Computed values

| formula | symmetry | system | functional | volume per atom [Å3/atom] | lab value |
|---|---|---|---|---|---|
| IrRbS2 | R-3m | - | PBE | 21.4 | - |
| NaClF2 | P3121 | - | r2SCAN | 16.1 | - |
| AlNaS2 | R-3m | - | r2SCAN+rVV10 | 17.7 | - |
| Sr5BaO6 | Cmmm | - | HSE06 | 17.9 | - |
| Ta2TiB6 | P6/mmm | - | r2SCAN | 8.9 | - |
| AlB3O6 | P6_3mc | - | r2SCAN | 10.6 | - |
| YBiPoSe2 | R3m | - | optB86b-vdW | 30.4 | - |
| FeSi4P4 | P1 | - | r2SCAN | 15.9 | - |
| HfThO4 | I4_1/a | - | r2SCAN+rVV10 | 13.3 | - |
| ScY2H6 | I4/mmm | - | r2SCAN | 10.8 | - |
| TaTl3S4 | I-42d | - | r2SCAN | 30.2 | TaTl3S4 (I-43m): volume = 28.20 Å³/atom (diffraction) |
| RuSm | Pm-3m | - | PBE | 20.9 | - |
| AcAgSe2 | R-3m | - | r2SCAN+rVV10 | 27.1 | - |
| NbNaOBr4 | P1 | - | r2SCAN+rVV10 | 26.6 | - |
| TiCaN2 | P2_1/c | - | PBE | 14.8 | TiCaN2 (Pmmn): volume = 13.41 Å³/atom (293 K, diffraction) |
| Cs2ZnGeO4 | I-4 | - | r2SCAN+U | 18.0 | - |
| Mn3Cs2S4 | C222 | - | r2SCAN | 26.3 | Mn3Cs2S4 (Ibam): volume = 26.86 Å³/atom (diffraction) |
| BiCs3Te4 | Cmc2_1 | - | PBE | 51.5 | - |
| GeO2 | P41212 | - | r2SCAN+rVV10 | 14.0 | GeO2 (P42/mnm): volume = 9.20 Å³/atom (diffraction) |
| Pt8Y7As5 | P4/mmm | - | r2SCAN | 20.3 | - |
| NiCl3O2 | Pc | - | r2SCAN+U | 19.6 | - |
| Ca5Sb3H | P6_3/mcm | - | PBE | 26.8 | - |
| AuAgF6 | Ia-3 | - | r2SCAN+rVV10 | 12.9 | - |
| NiAs-type NiPo | - | - | r2SCAN | 20.2 | - |
| W3K2O9 | P4/mmm | - | r2SCAN | 12.6 | - |
| Co2TaB4 | P4_2/nmc | - | r2SCAN | 8.4 | - |
| InPdLi2 | F-43m | - | r2SCAN | 16.1 | - |
| Ba2O3 | P-6m2 | - | r2SCAN | 19.6 | - |
| 2H-TaTe2 | - | treated as non-magnetic | r2SCAN+rVV10 | 27.1 | TaTe2 (C2/m): volume = 26.32 Å³/atom (diffraction) |
| PtGd2 | Pnma | - | r2SCAN | 25.7 | volume = 25.52 Å³/atom (diffraction) |
| La2CoSi3 | P6/mmm | - | r2SCAN | 20.9 | - |
| Ca(OH)2·H2O | Pmc21 | - | r2SCAN+D3 | 8.1 | - |